Calculated properties

Formula; Space group; System; observed; Functional; Remark; Result
lanthanum niobium tungsten oxide (La7Nb3W4O30); R3, No. 146; (11-20) surface; -; r²SCAN; -; specific surface energy 0.55 J m-2
Cr2GeSeO8; Cmmm, No. 65; -; -; Boltzmann equation in r²SCAN+U; -; "proportion of κ_lat due to intermode phonon tunnelling at room temperature (Boltzmann transport, r²SCAN+U) 1.00 %; mean phonon Γ/ω at room temperature (r2SCAN+U BTE) 0.80 %"
CaScPd2 intermetallic; P4/mmm, No. 123; -; -; GGA-PBEsol; -; 300 K nanowire resistivity for a square cross section 8 nm on a side 14.3 micro-ohm cm
Bi3In5O12; Ia-3d; -; -; HSE06; -; calculated Eg^dir 3.75 eV
corundum-type In2O3; -; -; bulk modulus 176 GPa (powder, room-temperature X-ray diffraction in a diamond anvil cell); r²SCAN+rVV10; -; bulk elastic modulus 181 GPa
ScSbSe; P4/nmm, No. 129; -; -; r²SCAN+rVV10; -; net magnetization 0.00 μB/atom
barium yttrium gallium oxide (Ba6Y2Ga4O15); P2/c, No. 13; -; -; HSE06 with spin-orbit coupling where it matters, over all directions; -; effective mass of electrons 0.46 mₑ
platinum silicide (Pt3Si4); C2/m, No. 12; (110) surface; -; r²SCAN; -; WF 4.90 eV
rock-salt BaTe; Fm-3m, No. 225; -; bulk modulus 35.8 GPa; r²SCAN; -; bulk elastic modulus 31 GPa
tantalum vanadium boride (TaVB3); Cmcm, No. 63; (101) surface; -; r²SCAN; -; WF 4.44 eV
Cd2TeO5; C2/c; -; -; PBE0; -; "high-frequency dielectric constant ε∞ 3.91; lowest zone-centre optical mode frequency 39 cm^-1; max. Gamma-point phonon frequency (incl. LO/TO splitting) 787 cm^-1"
CuAu-I ordered InGaAs2; P-4m2; -; -; r²SCAN; -; r2SCAN electronic dielectric constant 13.01
magnesium niobium vanadium oxide (MgNb4VO12); P1, No. 1; -; -; Boltzmann equation in r²SCAN+U; -; "relative coherence contribution to the lattice thermal conductivity at room temperature (r2SCAN+U) 8 %; mode-averaged phonon linewidth normalized by frequency at room temperature in r2SCAN with a Hubbard U correction 2.1 %"
rubidium copper hafnium selenide (RbCuHfSe3); P2_1/m, No. 11; -; -; AMSET without the carriers' screening of phonons (r²SCAN's bands fitted to HSE06's, with spin-orbit coupling); -; "relative contribution of polar optical phonons to electron scattering in the pure crystal at 600 K 98 %; thermoelectric power factor (PF) anisotropy ratio, best/worst axis, with electron doping optimised for the best axis (AMSET, T = 600 K) 366.8; n-type PF_max at 600 K (AMSET, best axis) 14.6 μW/(cm K²); σ (AMSET, ne = 10¹⁹ cm⁻³, T = 600 K) 9 S/cm; electron drift mobility μ computed using AMSET at a carrier density of 10¹⁹ cm⁻³ and 600 K 6 cm² V⁻¹ s⁻¹"
Ca2TeS; R3m; -; -; r²SCAN+rVV10; -; "shear modulus 3 GPa; Young's modulus 10 GPa"
PrBa2SbO6; R-3, No. 148; -; -; r²SCANh; 4f moments left out; net magnetization 0.00 μB/atom